{"compound": "Li2Ti3Pd2AuIn3", "space_group": "P3m1", "system": "(10-13) slab", "method": "DFT-r2SCAN", "remark": "may be polar", "surface energy σ [J/m²]": 1.5}
{"compound": "NaAl3(N3)N3", "space_group": "Pmn21", "method": "DFT-HSE06", "calculated energy band gap [eV]": 4.0}
{"compound": "CaLaNb2O3N3", "space_group": "Pm", "method": "DFT-HSE06", "calculated energy band gap [eV]": 2.8}
{"compound": "ScMg3B8", "space_group": "P6/mmm", "method": "DFT-r2SCAN", "net magnetic moment μ [μ_B/atom]": 0.0}
{"compound": "SrPtNH7", "space_group": "Cmc21", "method": "a learned potential, on a structure that the potential relaxed and DFT didn't", "MLIP-relaxed volume (no DFT relaxation) [Å³ per atom]": 10.44, "MLFF formation energy E_form of the MLFF-optimised structure without DFT re-optimisation [eV/atom]": -0.404, "MLIP energy above competing phases (MLIP-relaxed structure, no DFT relaxation) [meV atom⁻¹]": 46}
{"compound": "LaIrSb3", "space_group": "Pbcm", "system": "(100) slab", "method": "DFT-r2SCAN", "surface energy σ [J/m²]": 0.9}
{"compound": "Ca2LaY5Te8", "space_group": "P4/mmm", "method": "r²SCAN+rVV10", "hyperbolic bandwidth [eV]": 0.00, "CIELAB chroma": 31, "lightness in CIE L*a*b* colour space": 38, "red–green coordinate a*": 26, "b*": -16, "smallest eigenvalue of the plasma frequency tensor [eV]": 4.52}
{"compound": "Sr11GaBi6Sb3", "space_group": "Iba2", "system": "temperature: 300", "method": "r²SCAN+rVV10", "four-phonon contribution to the total scattering rate of heat-carrying phonons at 300 K (BTE, r2SCAN) [%]": 7.0, "phonon mean-free-path at a normalised accumulated thermal conductivity of 0.5 at 300 K (Peierls–Boltzmann equation, r²SCAN) [nm]": 25.8}
{"compound": "Ba2InUS6", "space_group": "P21/c", "method": "DFT-r2SCAN", "average volume per atom [Å³ per atom]": 26}
{"compound": "Sn2As3P", "space_group": "Cm", "method": "DFT-HSE06", "calculated energy band gap [eV]": 1.4}
{"compound": "Zn2BiSb3", "space_group": "P41", "system": "(104) surface", "method": "DFT-r2SCAN", "remark": "may be polar", "surface energy σ [J/m²]": 0.4}
{"compound": "MnPdPt2O6", "space_group": "P2/m", "method": "DFT-HSE06", "HSE06 BTE mean free path Λ50 at 50% thermal conductivity accumulation at 300 K [nm]": 140.7, "four-phonon scattering fraction for heat-carrying phonons at 300 K (BTE, HSE06) [%]": 7.4}
{"compound": "CoAsTe", "space_group": "Pmn21", "method": "r²SCAN+rVV10", "average volume per atom [Å³ per atom]": 18}
{"compound": "BiTe4I", "space_group": "P3m1", "method": "DFT-r2SCAN", "remark": "without LO-TO splitting", "top zone-centre optical mode [cm-1]": 174}
{"compound": "Cu3MoO6", "space_group": "Pa-3", "system": "temperature: 300", "method": "r²SCAN+U", "remark": "without scattering by spins", "lattice thermal conductivity along the most conductive direction at 300 K (BTE, r2SCAN+U) [W m⁻¹ K⁻¹]": 1.55, "average κL at 300 K without isotope scattering (r2SCAN+U, phonon BTE) [W m⁻¹ K⁻¹]": 1.56, "r2SCAN+U phonon thermal conductivity in the a direction at 300 K from Boltzmann transport theory [W m⁻¹ K⁻¹]": 1.55, "lattice thermal conductivity along the b axis at 300 K (BTE, r2SCAN+U) [W m⁻¹ K⁻¹]": 1.55, "r²SCAN+U Boltzmann transport lattice thermal conductivity κ_lat along [001] at 300 K [W m⁻¹ K⁻¹]": 1.55}
{"compound": "LiMg2SbP", "space_group": "Cmcm", "system": "(110) slab", "method": "DFT (LDA)", "surface energy σ [J/m²]": 0.5}
{"compound": "Mo3B4", "space_group": "Immm", "system": "(121) slab", "method": "DFT-PBEsol", "work function [eV]": 4.9}
{"compound": "LaAsO4", "space_group": "I41/a", "system": "temperature: 300", "method": "Boltzmann equation in PET-MAD, on a structure that the potential relaxed and DFT didn't", "off-diagonal fraction κOD/κL at 300 K (phonon Boltzmann transport, MLFF) [%]": 3.62, "relative contribution of four-phonon processes to the scattering of heat-carrying modes at 300 K, from the Boltzmann transport equation with a machine-learned potential [%]": 4.7, "mean free path above which phonons carry half of the heat at 300 K (Boltzmann transport, machine-learned potential) [nm]": 29.9, "κph(300 K) along a from Boltzmann transport with a machine-learned force field [W m⁻¹ K⁻¹]": 7.88, "κ_lat along the b axis at 300 K from the phonon Boltzmann equation with a machine-learned potential [W m⁻¹ K⁻¹]": 7.88, "MLIP-based BTE lattice thermal conductivity along c at 300 K [W m⁻¹ K⁻¹]": 4.93}
{"compound": "Hf3SnO8", "space_group": "Immm", "method": "DFT-r2SCAN", "conduction-band density of states effective mass [m₀]": 0.61, "hole density-of-states effective mass [m₀]": 1.93, "smallest splitting between the lowest and next conduction bands near the conduction band minimum [eV]": 1.39, "minimum directional electron effective mass [m₀]": 0.40, "electron effective mass in the heaviest direction [m₀]": 1.31, "energy of the lowest opposite-spin conduction state above the conduction band minimum [eV]": 0.00}
{"compound": "MgBeSiO4", "space_group": "R3", "method": "DFT-r2SCAN", "mass density [g/cm³]": 2.85, "ΔE vs. competing phases [meV atom⁻¹]": 27, "atomisation energy per atom [eV/atom]": 6.08}
{"compound": "ZnCoS2", "space_group": "Pmc21", "method": "Boltzmann equation in r²SCAN", "remark": "without scattering by spins", "ratio of maximum to minimum directional lattice thermal conductivity at 300 K from the Boltzmann transport equation with the r2SCAN functional": 1.11, "minimum principal component of κph(300 K) from the BTE at the r²SCAN level [W m⁻¹ K⁻¹]": 32.37, "Tr(κL)/3 (r2SCAN, T = 300 K) [W m⁻¹ K⁻¹]": 33.7}
{"compound": "ZrNbCN", "space_group": "P4/nmm", "method": "linear response in PBEsol", "electron-phonon coupling constant λ": 0.95}
{"compound": "RuSbTe", "space_group": "P21/c", "system": "temperature: 300", "method": "Boltzmann equation in PET-MAD, on a structure that the potential relaxed and DFT didn't", "off-diagonal fraction κOD/κL at 300 K (phonon Boltzmann transport, MLFF) [%]": 0.49, "relative contribution of four-phonon processes to the scattering of heat-carrying modes at 300 K, from the Boltzmann transport equation with a machine-learned potential [%]": 3.2, "mean free path above which phonons carry half of the heat at 300 K (Boltzmann transport, machine-learned potential) [nm]": 100.6, "κph(300 K) along a from Boltzmann transport with a machine-learned force field [W m⁻¹ K⁻¹]": 18.61, "κ_lat along the b axis at 300 K from the phonon Boltzmann equation with a machine-learned potential [W m⁻¹ K⁻¹]": 18.73, "MLIP-based BTE lattice thermal conductivity along c at 300 K [W m⁻¹ K⁻¹]": 18.63}
{"compound": "CaCl2-type CaBr2", "method": "r²SCAN+rVV10", "net magnetic moment μ [μ_B/atom]": 0.0}
{"compound": "Pb2MnO4", "space_group": "P42/mbc", "method": "DFT-r2SCAN", "bulk modulus [GPa]": 73}
{"compound": "Os2IrB6", "space_group": "Cmcm", "method": "DFT-HSE06", "calculated energy band gap [eV]": 0.0}
{"compound": "AgInSnSe4", "space_group": "I-4", "system": "bands: hse06, direction: fastest, kelvin: 300, field: 100, length: 50", "method": "ensemble Monte Carlo (on r²SCAN's valleys corrected by HSE06)", "mean electron velocity over the first 50 nm of travel (E = 100 kV/cm) [10⁷ cm/s]": 3.24, "Monte Carlo electron mobility along the field [cm²/(V s)]": 980}
{"compound": "BN", "space_group": "F-43m", "experimental value": "volume = 5.91 Å³/atom (diffraction)", "method": "DFT (LDA)", "average volume per atom [Å³ per atom]": 6}
{"compound": "TiPdPb", "space_group": "F-43m", "system": "temperature: 300", "method": "DFT-HSE06", "lattice contribution to the thermal conductivity at 300 K, maximum over all directions (Boltzmann transport, HSE06) [W m⁻¹ K⁻¹]": 10.05, "isotropic average of κl at 300 K in the absence of isotopic disorder (HSE06 Boltzmann transport calculation) [W m⁻¹ K⁻¹]": 10.25, "four-phonon scattering fraction for heat-carrying phonons at 300 K (BTE, HSE06) [%]": 8.6, "HSE06 BTE mean free path Λ50 at 50% thermal conductivity accumulation at 300 K [nm]": 134.9, "κ_lat (a axis, 300 K, HSE06 BTE) [W m⁻¹ K⁻¹]": 10.05, "phononic thermal conductivity κph parallel to the crystallographic b axis at 300 K from the BTE at the HSE06 level [W m⁻¹ K⁻¹]": 10.05}
{"compound": "Tl2CdGeTe4", "space_group": "I-42m", "experimental value": "volume = 31.08 Å³/atom (175 K, diffraction)", "method": "DFT-r2SCAN", "average volume per atom [Å³ per atom]": 33}
{"compound": "Tl2S3", "space_group": "P63mc", "method": "optB86b-vdW", "net magnetic moment μ [μ_B/atom]": 0.0}
{"compound": "NiPtO3", "space_group": "R3c", "system": "temperature: 300", "method": "Boltzmann equation in r²SCAN", "remark": "without scattering by spins", "Tr(κL)/3 (r2SCAN, T = 300 K) [W m⁻¹ K⁻¹]": 41.0, "minimum principal component of κph(300 K) from the BTE at the r²SCAN level [W m⁻¹ K⁻¹]": 39.18, "ratio of maximum to minimum directional lattice thermal conductivity at 300 K from the Boltzmann transport equation with the r2SCAN functional": 1.14}